Calculated properties

According to HSE12, anti-NiAs-type NNb (+0.8% uniaxial strain along [0001]) has a mean atomic volume of 10.5 A^3/atom. Experiment gives unstrained NNb (P63/mmc) a volume of 10.55 Å³/atom (diffraction).

At the DFT (r2SCAN) level, P3SSc4 in Pm-3m, #221 shows a longitudinal wave velocity of the polycrystalline aggregate of 7.718 km s⁻¹, a polycrystalline shear wave velocity of 4.645 km s⁻¹ and an elastic-constant Debye temperature TD of 577.8 K.